Calculated properties

Measurements on Rb2NaRhF6 (Fm-3m) find a volume of 15.31 Å³/atom (diffraction). Rb2NaRhF6 [Fm-3m] was studied in PET-OMat-S+D3(BJ) (machine-learned potential), where its volume equals 15.6 Å³ per atom.
As measured, Mg2GeO4 (spinel, Fd-3m) has an optical gap of 5.1 eV (film, spectroscopic ellipsometry). Within HSE06, magnesium orthogermanate (Mg2GeO4) [P-3m1] (at the lattice parameters of Mg2SiO4) is found to have a computed band gap of 5.80 eV.
Cs2PbH4 [I4/mmm] was studied in r²SCAN, where its volume equals 24.3 Å³ per atom.
Within r²SCAN, ZrPdIn [Cmcm] is found to have a formation energy of -0.62 eV per atom.
C2A (Ca2Al2O5) [Fmmm] was studied in PBEsol, where its static dielectric constant equals 11.3.
Within r²SCAN, MnCo2Pb3 [Cmmm] is found to have a formation energy of 0.20 eV per atom.
Within PBEsol, Mg2HgZnTe4 [I-42m] (remark: doubtful) is found to have a static dielectric constant of 11.7.
InGa3AsBi3 [Amm2] (ε_biax = -0.5% in the (001) plane) was studied in HSE06, where its volume equals 30.9 Å³ per atom.
Within WC, SrAg4 [I4/mmm] is found to have a density of states within about 0.2 eV of the Fermi level of 0.330 states/eV per atom.
Within PET-OMat-S (machine-learned potential), Sr4CuAu [P4/mmm] (remark: without LO-TO splitting) is found to have a highest zone-center phonon frequency of 114 cm⁻¹.
Experiment gives PdCoO2 (R-3m) a plasma energy of 0.285 eV (along c, at room temperature, from a fit to reflectance spectra, on a single crystal). delafossite PdCoO2 was studied in PBEsol (remark: doubtful: two programs disagree under PBEsol), where its Drude plasma energy (along c) equals 0.335 eV and its resistivity times mean free path, ρλ (along c) equals 1990 10⁻¹⁶ Ω m².
Within EAM (force field), Mg2NiCu3 [R-3m] is found to have a lowest optical phonon at the zone centre (negative if imaginary) of 82.83 cm⁻¹.
Experimentally, CrAu4 (Au4X structure, I4/m) has an ordered moment of 3.2 μB (for Cr, literature magnetic measurement). Within PBEsol, CrAu4 [C2/m] is found to have a density of states within about 0.4 eV of the Fermi level of 0.482 states/eV per atom and a largest spin moment on one atom of 3.546 μB.
TiSn2S3Se3 [P3m1] was studied in PET-OMAD-S+D3(BJ) (machine-learned potential), where its volume equals 21.1 Å³ per atom.
Within PBEsol+D3(BJ), BeCu2SnTe4 [I-4] (-2.4% uniaxial strain along [100]) is found to have an energy relative to the unstrained cell of 2.073 meV/atom and a uniaxial stress, positive in tension of -1.045 GPa.
Experimentally, unstrained BaTe (Fm-3m) has a volume of 42.62 Å³/atom (diffraction). rock-salt barium monotelluride (ε_biax = +3% in the (110) plane) was studied in rev-vdW-DF2, where its volume equals 44.5 Å³ per atom.